DFT results

Experiment gives COS (R3m) a highest zone-centre phonon of 2004 cm⁻¹ (film, 65 K, infrared transmission at normal incidence). We ran HSE06+D3 on carbon oxysulfide in R3m (at 1.5 gigapascals) (remark: without LO-TO splitting) and found that its highest Γ-point phonon frequency is 2097 1/cm.
We ran PBEsol on Ba<sub>3</sub>GeSe<sub>4</sub> in P4/mmm (using the Ba<sub>3</sub>GeS<sub>4</sub> cell parameters) and found that its absorption edge at α = 10 μm⁻¹ is 1.434 eV, its reflectance (589 nm) is 39.66 %, its 589 nm refractive index is 3.351, its optical constant k at λ = 589 nm is 1.812, its 193 nm refractive index is 2.141 and its optical constant k at λ = 193 nm is 1.892.
When Ca3CePd4 in P4/mmm is calculated with PBEsol+SOC, the density of states within about 0.2 eV of the Fermi energy is 1.123 states/eV per atom, the largest atomic spin magnetic moment is 0.461 Bohr magnetons and the largest orbital moment magnitude on any atom is 0.363 Bohr magnetons.
When 1T-molybdenum(IV) sulfide in P-3m1 (at 1 gigapascals) is calculated with HSE06+D3(BJ), the density of states within about 0.2 eV of the Fermi energy is 0.278 states/eV per atom and the mean carrier speed at the Fermi energy is 5.496 10⁵ m/s.
We ran WC on Al<sub>2</sub>Ir in Fm-3m (-1% strain applied along the [111] axis) and found that its calculated VBM–CBM gap is 0.00 eV.
We ran PBEsol on Sn<sub>5</sub>Au<sub>6</sub> in C2/c (-0.75% (001) biaxial strain) and found that its V/N is 22.0 Å3/atom.
When Ga<sub>2</sub>InAg<sub>3</sub>Se<sub>6</sub> in C2/m (+3% strain applied along the [100] axis) is calculated with r²SCAN, the lattice parameter a is 6.852 Å and the mass per unit volume is 6.795 g/cm^3.
When Cu<sub>2</sub>Rh<sub>3</sub>Ba in P6/mmm is calculated with MACE-MPA-0 (machine-learned potential) (remark: without LO-TO splitting), the highest Γ-point phonon frequency is 199 1/cm.
When Nb<sub>3</sub>SrBa<sub>2</sub>O<sub>9</sub> in Cmmm is calculated with vdW-DF-C09, the density of states within about 0.4 eV of the Fermi energy is 0.243 states/eV per atom.
We ran LDA on B2 calcia and found that its hole effective mass (harmonic mean over directions) is 0.716 m₀.
We ran rev-vdW-DF2 on SeOH<sub>2</sub> in Pca2<sub>1</sub> and found that its electron effective mass is 0.42 m₀.
We ran r2SCAN+rVV10 on HfZr3S6Se2 in P3m1 and found that its absorption edge at α = 10 μm⁻¹ is 1.745 eV, its reflectance (589 nm) is 34.58 %, its 589 nm refractive index is 3.464, its optical constant k at λ = 589 nm is 1.118, its 193 nm refractive index is 2.126 and its optical constant k at λ = 193 nm is 1.996.
When Ag<sub>6</sub>SeO<sub>6</sub> in R-3 is calculated with MS2 (remark: doubtful: the gap is so narrow that the bands may be crossed or inverted), the calculated VBM–CBM gap is 0.05 eV.
We ran MACE-MPA-0 (machine-learned potential) on ThBi in Imma and found that its E<sub>f</sub> is -0.35 eV per atom.
We ran r²SCAN on CdHg3Zn3Te7 in R3m (+2.4% biaxial strain in the (0001) plane) and found that its lattice parameter a is 4.610 Å, its unit cell dimension c is 76.37 Å, its mass per unit volume is 6.392 g/cm^3, its mean distance to the closest neighbouring atom is 2.743 Å, its shortest bond length from Cd to its first coordination sphere is 2.827 Å and its longest Cd bond length in the first coordination shell is 2.833 Å.
When Ir<sub>2</sub>TiGe in Fm-3m (using the FeIr<sub>2</sub>Ge cell parameters) is calculated with vdW-DF2, the density of states within about 0.2 eV of the Fermi energy is 1.694 states/eV per atom and the mean carrier speed at the Fermi energy is 2.096 10⁵ m/s.
We ran PET-MAD-S 1.6 (machine-learned potential) on Ag<sub>5</sub>Sc in C2/m (+2% (010) biaxial strain) and found that its V/N is 18.0 Å3/atom.
We ran r²SCAN on RbPbCl3 in R-3c and found that its electron effective mass is 0.49 m₀.
We ran PBEsol on MoTi<sub>2</sub>ZrN<sub>4</sub> in R3m (-1.5% (0001) biaxial strain, out-of-plane dimension fixed) and found that its strain-induced change in total energy is 10.04 meV/atom and its average in-plane normal stress (+ tensile, − compressive) is -10.67 GPa.
When AuCa<sub>2</sub>O<sub>2</sub>Cl in R-3m (+2% (0001) biaxial strain) is calculated with LDA, the V/N is 18.1 Å3/atom.
When C<sub>12</sub>H<sub>16</sub>CdN<sub>2</sub>S<sub>8</sub> in C2/m is calculated with LDA, the electron effective mass is 1.62 m₀.
We ran AM05 on Al<sub>2</sub>SeS in P2/m and found that its E<sub>f</sub> is -0.63 eV per atom.
We ran v2-sregTM on MgTlSbBr<sub>6</sub> in P312 (at 1 gigapascals) and found that its electron effective mass is 1.07 m₀.
We ran WC on InAlSb2 in P3m1 and found that its hole effective mass (harmonic mean over directions) is 0.072 m₀.
We ran PBEsol on Al<sub>4</sub>Co<sub>2</sub>AgRu in I4/mmm (remark: without LO-TO splitting) and found that its highest Γ-point phonon frequency is 377 1/cm.
We ran r²SCAN on the cesium tantalum chloride Cs$_{2}$TaCl$_{6}$ in P$\bar{3}$m1, No. 164 (same cell size and shape as Cs$_{2}$TaBr$_{6}$) and found that its mean distance to the closest neighbouring atom is 2.715 Å and its average distance from the Cl site to the atoms in its nearest-neighbour shell is 2.422 Å.
When CoCu<sub>2</sub>Sc in P4/mmm (using the ScIr<sub>2</sub>Co cell parameters) is calculated with PBEsol, the magnetic moment is 0.00 μB per atom.
We ran optB88-vdW on C<sub>14</sub>H<sub>18</sub>Ag<sub>2</sub>Cl<sub>4</sub>N<sub>2</sub> in C2/m and found that its calculated lowest direct band-gap energy E<sub>dir</sub> is 0.697 eV.
Measurements on HgSe (F-43m) at ambient pressure find a volume of 28.07 Å³/atom (diffraction). We ran rev-vdW-DF2 on cinnabar-type HgSe in P3221 (at 0.5 GPa) and found that its V/N is 26.0 Å3/atom.
When Pb4Zn2Se3Te3 in C2/m (at 1.5 GPa) is calculated with SOGGA, the V/N is 26.2 Å3/atom.
We ran r²SCAN on Ti<sub>7</sub>ZrN<sub>4</sub> in Amm2 (+1.6% strain applied along the [100] axis) and found that its lattice parameter a is 6.227 Å, its b lattice parameter is 6.978 Å, its unit cell dimension c is 7.144 Å, its mass per unit volume is 5.160 g/cm^3, its mean distance to the closest neighbouring atom is 2.082 Å and its shortest bond length from N to its first coordination sphere is 2.037 Å.
We ran SOGGA11 on Sn<sub>2</sub>InNi<sub>4</sub>Sb in I4/mmm and found that its V/N is 19.1 Å3/atom.